Simulation summary

Within DFT (LDA), Bi2SnPbK2 (P3m1) is found to have a bulk modulus B0 of 23 GPa.

Within DFT (r2SCAN), Au2Li6IBr3 (C2) is found to have a ΔHf of -1.19 eV atom⁻¹.

ordered Ta0.5Nb0.5Au5 (C2/m) was studied in OFR2, where its density of states within about 0.4 eV of the Fermi energy equals 0.688 states/eV per atom.

Within PET-MAD-S 1.6 (machine-learned potential), VTi5C3N3 (P3m1) is found to have an atomic volume of 9.7 A^3/atom.

chalcopyrite CuBS2 (uniaxially strained by -1% along [110]) was studied in vdW-DF, where its strain energy equals 0.678 meV per atom and its uniaxial stress σ (positive in tension) equals -1.434 GPa.

ReAlSi (I4mm) was studied in SOGGA, where its ΔHf equals -0.56 eV atom⁻¹.

Within vdW-DF3-opt2, SnZr2GeO8 (Cmmm) is found to have a theoretical Eg^dir of 1.673 eV.

CdAg2GeTeSe3 (Cm) was studied in MACE-MPA-0 (machine-learned potential), where its bulk modulus B0 equals 39 GPa.

Ru4FeMnTi2 (I4/mmm) was studied in PET-OMat-S (machine-learned potential), where its C44 equals 109.5 GPa, its Poisson's ratio (Hill) equals 0.300, its longitudinal wave velocity of the polycrystalline aggregate equals 6.008 km s⁻¹, its transverse acoustic velocity vT in polycrystalline form equals 3.212 km s⁻¹ and its Debye temperature from elastic wave velocities equals 444.1 K.

Within vdW-DF-cx, AlYN2 (P3m1) ((10-10) biaxial strain, ε = -0.5%) is found to have a theoretical Eg^dir of 2.434 eV.

Within DFT-PBEsol, BaNi3O4 (Cmmm) is found to have a density of states within about 0.2 eV of the Fermi energy of 0.641 states/eV per atom, a spin polarization around the Fermi energy of -52.90 % and a highest spin moment of any atom of 0.727 μ_B.

Ni2RuW (P4/mmm) was studied in MS-B86bl, where its ΔHf equals -0.03 eV atom⁻¹.

scheelite VScO4 ((001) biaxial strain, ε = +0.75%) was studied in SevenNet-0+D3(BJ) (machine-learned potential), where its strain energy equals 1.108 meV per atom and its ⟨σ∥⟩ (tension positive) equals 2.200 GPa.

Within DFT-PBEsol, VZn3Ga3 (R-3m) is found to have an atomic volume of 15.3 A^3/atom.

Within rMS-RPBEl, V3N (P6322) (on the lattice of Fe3N) is found to have a density of states within about 0.2 eV of the Fermi energy of 1.149 states/eV per atom.

wurtzite ZnO was studied in TASK, where its theoretical Eg^dir equals 2.045 eV. Experimentally, ZnO (P63mc) has a band gap of 3.4 eV (298 K).

MgAu2Ga (P4/mmm) was studied in PET-OMat-S (machine-learned potential) (remark: without LO-TO splitting), where its maximum zone-center phonon frequency (no LO-TO splitting) equals 217 1/cm.

Within hybrid DFT (HSE06), HfTiN2S (I4mm) (-0.5% biaxial strain in the (001) plane) is found to have a theoretical Eg^dir of 1.738 eV.

Within DFT-PBEsol, Sr2Cu2In (Immm) is found to have a bulk modulus B0 of 43 GPa.

In2AgPSe2 (I-4m2) (biaxially strained by +1% in the (001) plane, cell otherwise fixed) was studied in PET-MAD-S 1.6 (machine-learned potential), where its lowest zone-centre optic mode frequency (negative when imaginary) equals 33.17 1/cm.

Within DFT (r2SCAN), VTl2F6 (Fm-3m) (uniaxially strained by +1.6% along [111]) is found to have a spin polarization around the Fermi energy of 100 % and a uniaxial stress σ (positive in tension) of 0.226 GPa.

Within DFT-PBEsol, GaAu4Hf (Cmmm) is found to have an atomic volume of 17.3 A^3/atom.

Within DFT-PBEsol, Ag2SrGeSi (Fmm2) is found to have a density of states within about 0.4 eV of the Fermi energy of 0.318 states/eV per atom.

RhIrCa2N2 (Pmmm) was studied in vdW-DF, where its atomic volume equals 17.1 A^3/atom.

ZnIr2Sc3 (P4/mmm) was studied in DFT-PBEsol, where its bulk modulus B0 equals 132 GPa.

Within DFT-PBEsol, InAgGeTe3S (P1) is found to have a transverse acoustic velocity vT in polycrystalline form of 1.545 km s⁻¹ and a Debye temperature from elastic wave velocities of 164.2 K.

Ga2Na2OSe3 (C2) (uniaxially strained by +1% along [010]) was studied in DFT (r2SCAN), where its low-frequency dielectric constant equals 10.4.

Within LDA (VWN), AuAg3Se2 (R32) is found to have a theoretical Eg of 0.65 eV. Measurements on AuAg3Se2 (I4132) find a band gap of 0.9 eV (powder, diffuse reflectance).

Within DFT-PBEsol, Ba2InO3Br (P4/nmm) (-2% biaxial strain in the (001) plane) is found to have a strain energy of 7.588 meV per atom and a ⟨σ∥⟩ (tension positive) of -3.141 GPa.

AuSb (I4/mmm) was studied in LAK, where its theoretical Eg equals 0.00 eV.

Ru2RhAg (Pmmm) was studied in DFT (LDA), where its ΔHf equals 0.40 eV atom⁻¹.

Within r²SCAN+SOC, ordered Cd0.5Hg0.5Se (Cm) is found to have a ΔHf of -0.51 eV atom⁻¹.